Computed values

antifluorite Rb2Te in Fm-3m by diffusion Monte Carlo on cohesion (with LDA's fixed nodes, against r²SCAN+rVV10) => DMC correction to the cohesive energy -0.03 eV atom⁻¹
cubic Fe3Sn in Pm-3m, double counting: fixed, bands: r2scan, kelvin: 600 by r²SCAN+DMFT at 600 K with a fixed double counting, paramagnetic => charge gap of the paramagnetic DMFT solution 0.0 eV, maximum persistent local magnetic moment along one axis in the paramagnetic state (DMFT) 1.91 μ_B, largest DMFT instantaneous local moment m_inst along the spin quantisation axis 2.39 μ_B
tetragonal Cu3GeTe4 in I-42m by r²SCAN+rVV10 => heat of formation -0.12 eV atom⁻¹
orthorhombic Sc3Fe2Si3(010) slab in Cmcm by r²SCAN => surface energy per unit area 1.32 J m⁻²
Mg4TiN4 in P-1 by G0W0 with the Bethe-Salpeter equation (from r²SCAN) => lowest direct exciton energy (G0W0+BSE) 2.96 eV, computed exciton binding energy Eb accounted for in the optical band gap 0.21 eV
cubic Cs2MoI6(111) slab in Fm-3m by r²SCAN+rVV10 => electron work function 5.53 eV
Ga2SiSe in I-42d by r²SCAN => modulus of rigidity 38 GPa, E 95 GPa
orthorhombic Ti3MoIr2 in Cmmm by r²SCAN => density 11.54 g/cc, decomposition energy ΔEd (compound minus competing phases) -9 meV atom⁻¹, cohesive energy of the solid 6.47 eV atom⁻¹, DOS(EF) 0.37 per eV per atom
orthorhombic CoPTe in Pbca by r²SCAN => net spin moment 0.00 μ_B/atom
orthorhombic ordered Mg0.75Zn0.25S in Pmn21, species: Mg Zn by r²SCAN => reaction energy for release of solid Mg 3.35 eV per Mg atom, first-stage gravimetric magnesium release capacity 27.4 %, reaction energy for release of solid zinc 1.96 eV per Zn atom, first-stage gravimetric zinc release capacity 24.5 %
rhombohedral CuTaO3 in R-3c by r²SCAN => V/N 11.0 Å3/atom
Mg2ScSbO6 in R3 by r²SCAN => net spin moment 0.00 μ_B/atom
Sr2GeN2 in Cmce by r²SCAN+rVV10 => V/N 18.6 Å3/atom; vs measured: Sr2GeN2 (P42/mbc): volume = 18.74 Å³/atom (diffraction)
orthorhombic CsLi2Sb in Pmmn by r²SCAN+rVV10 => density 3.56 g/cc, decomposition energy ΔEd (compound minus competing phases) -25 meV atom⁻¹, cohesive energy of the solid 2.41 eV atom⁻¹
cubic BaSrMgTeO6 in F-43m by HSE => computed direct band gap 4.18 eV
rhombohedral CdGaSbTe(11-20) slab in R3m by r²SCAN+rVV10 => ionization energy 5.11 eV
Mn5Ge3 in P63/mcm by r²SCAN => density 7.27 g/cc, decomposition energy ΔEd (compound minus competing phases) -31 meV atom⁻¹, cohesive energy of the solid 3.66 eV atom⁻¹, DOS(EF) 0.41 per eV per atom
monoclinic CaAl2O4 in P21/m by the RPA on formation and cohesion (on r²SCAN's orbitals) => RPA energy of formation ΔEf -3.40 eV atom⁻¹, atomisation energy per atom within the random phase approximation (RPA) 5.95 eV atom⁻¹; vs measured: CaAl2O4 (P21/c): formation enthalpy = -2320 kJ/mol (298 K, thermochemical tables)
Na2S4O6·2H2O in C2 by r²SCAN+rVV10 => bulk modulus K 25 GPa
monoclinic LuMnSn2 in C2/m by r²SCAN => bulk modulus K 57 GPa
orthorhombic Nb4O5 in Cmmm by r²SCAN => bulk modulus K 229 GPa
Cd3BeS4 in I-42m by r²SCAN => heat of formation -0.88 eV atom⁻¹
orthorhombic Na2CoSe2 in Ibam by r²SCAN => net spin moment 0.00 μ_B/atom
orthorhombic UMoO5 in Pcca by r²SCAN+U => maximum local moment m_max 0.89 μ_B, volume magnetization μ0M 0.00 T, energy change from FM to the most stable non-FM ordering -6 meV per magnetic atom